First-principles data

We ran DFT (PBE) on tetragonal SnGeO4 in I41md and found that its energy of mixing from SnO2 and GeO2 in the P42/mnm structure is 40.76 meV/atom.

When rhombohedral CaCdC2O6 in R-3 is calculated with PET-OMAD-S (machine-learned potential), the shear modulus (Hill average) is 32.74 GPa, the Young's modulus (Hill average) is 87.58 GPa, the elastic constant C11 is 168.1 GPa, the elastic constant C12 is 81.02 GPa, the elastic constant C13 is 67.97 GPa and the elastic constant C33 is 90.55 GPa.

When bcc tantalum (at 16 gigapascals) is calculated with EAM (force field), the volume is 16.8 Å³ per atom. In experiments on Ta (Im-3m) at ambient pressure, the volume is 18.06 Å³/atom (diffraction).

When hexagonal ScC2 in P6/mmm (lattice parameters set to ScB2 values) is calculated with DFT (PBE), the density of states within about 0.2 eV of the Fermi level is 0.508 states/eV per atom and the mean Fermi velocity is 5.824 10⁵ m/s.

When CaF2-type cobalt disilicide (+1% axial strain in the [110] direction) is calculated with PET-MAD-S 1.6 (machine-learned potential), the lowest optical phonon at the zone centre (negative if imaginary) is 295.2 cm⁻¹.

When 2H-zinc sulfide (at 10 gigapascals) is calculated with PET-OMAD-S (machine-learned potential), the shear modulus (Hill average) is 31.88 GPa, the Young's modulus (Hill average) is 87.89 GPa, the elastic constant C11 is 166.0 GPa, the elastic constant C12 is 105.6 GPa, the elastic constant C13 is 86.22 GPa and the elastic constant C33 is 198.2 GPa. Experimentally, ZnS (P63mc) at ambient pressure has a shear modulus of 33.3 GPa (single crystal), a Young's modulus of 87.3 GPa (single crystal), a C11 of 131.2 GPa, a C12 of 59 GPa (single crystal, ultrasonic) and a C33 of 140 GPa (single crystal, ultrasonic). Experimentally, ZnS (wurtzite (2H), P63mc) at ambient pressure has a C13 of 45 GPa (single crystal, 298 K).

When Ba3ZnCd2 in P-3m1 is calculated with PET-OMAD-S (machine-learned potential), the formation energy is -0.22 eV per atom.

We ran r2SCAN meta-GGA on hexagonal NbRh in P63/mmc and found that its formation energy is -0.12 eV per atom.